First-principles data

We ran optB88-vdW on TbIG (Tb₃Fe₅O₁₂) (Ia3̄d) (remark: 4f moments left out) and found that its Fe spin moment is 3.51 Bohr magnetons. In experiments on Be4Si2O7(OH)2 (Cmc21), a = 8.713, b = 15.268, c = 4.568 Å (diffraction, on the paper's own axes). When bertrandite Be₄Si₂O₇(OH)₂ is calculated with DFT-LDA, the lattice parameter along the a axis is 8.595 Å, the cell length b is 14.894 Å and the c-axis lattice parameter is 4.510 Å. We ran vdW-DF2 on C15 LaRu2 (Fd-3m) and found that its La spin moment is 0.00 Bohr magnetons and its Ru spin moment is 0.00 Bohr magnetons. Measurements on Cs2CuCl4 (I4/mmm) find a saturation moment per atom of 0.1457 μB (along c, 2 K, magnetometry). When caesium tetrachlorocuprate (Cs₂CuCl₄) (Pnma) is calculated with AM05 (remark: in its own antiferromagnetic order), the net magnetization is 0.00 μB per atom. Measurements on IrSi (Pnma) find a = 5.546 Å (powder, on the paper's own axes). When MnP-type IrSi (Pnma) is calculated with HSE06+D3, the lattice parameter along the a axis is 5.513 Å, the cell length b is 3.080 Å and the c-axis lattice parameter is 6.314 Å. We ran r2SCAN+rVV10 on K₃Mo₁₀O₃₀ (C2/m) and found that its energy of cohesion is 5.63 eV/atom. In experiments on ZnS (ZnS type), the static permittivity is 8.3. We ran r2SCANh on wurtzite ZnS (P63mc) and found that its ε_s is 8.2. Experiment gives Ba3MgNb2O9 (P-3m1) a static permittivity of 32 (perovskite, ceramic, at about 10 GHz). When barium magnesium niobium oxide (Ba₃MgNb₂O₉) (P3̄m1) is calculated with revPBE, the ε_s is 79.3. When RbCuZrSe3 (Cmcm) is measured, a = 3.895 Å (single crystal, 293 K, single-crystal X-ray diffraction, on the paper's own axes). We ran r²SCAN on RbCuZrSe₃ (Cmcm) and found that its lattice parameter along the a axis is 3.914 Å, its cell length b is 15.320 Å and its c-axis lattice parameter is 10.230 Å. We ran r2SCAN+U on barium nickel tetrafluoride (BaNiF₄) (Cmc2₁) (remark: in its own antiferromagnetic order) and found that its net magnetization is 0.00 μB per atom. Experiment gives GaN (F-43m) a zone-centre TO phonon of 558 cm⁻¹ (zincblende, 300 K, Raman scattering). When zinc blende gallium mononitride is calculated with B3LYP, the TO phonon frequency at Γ is 532 1/cm. Experiment gives MnAl2O4 (Fd-3m) a formation enthalpy of -2100 kJ/mol (298 K). When MnAl2O4 spinel (Fd-3m) is calculated with r2SCAN+D3 (remark: D3 may have made this false), the enthalpy of formation is -2.98 eV/atom.